Crystal	Space group	Case	Theory	Theoretical Eg [eV]	experiment
C8H10S4	P2_1	-	rVV10	1.74	-
diyttrium carbide electride	R-3m	biaxially strained by -1.5% in the (10-10) plane	PBEsol	0.00	unstrained Y2C (R-3m): band gap = 0 eV (metallic, no gap)
Ca2Pd2Sn3Pb	Cm	-	r2SCAN	0.00	-
Sc5Sb4S	Immm	-0.8% axial strain in the [010] direction	r2SCAN	0.00	-
Sc3CoIn2	P4/mmm	-	PBEsol+SOC	0.00	-
NaCuZrS3	Cmcm	-	N12	0.70	band gap = 1.4 eV (powder, diffuse reflectance)
Bi2InS4I	C2/m	biaxially strained by -1.5% in the (001) plane	HSE06	2.08	-
NbCrSe5	P2_1/m	-	rMGGAC	0.00	-
Ga6NP4As	P3m1	-	r2SCAN	0.00	-
LiTaO2	P-6m2	-	r2SCAN	0.00	-
RuCu3Al3	R3m	-	HISS	0.00	-
C14H16Cu2N8S4	P-1	at 1 gigapascals	PBEsol+SOC	0.23	-
ZrNb3Se8	R-3m	+2.4% biaxial strain in the (0001) plane, other dimensions held	MS-PBEl	0.00	-
BeMnS2	I-42d	-	HSE06	3.89	-
La3Rh2ZnGa2	Amm2	-	HSE12s	0.00	-
AgS2TaO7	Cmcm	biaxially strained by -1.6% in the (100) plane	r2SCAN+D3(BJ)	2.47	-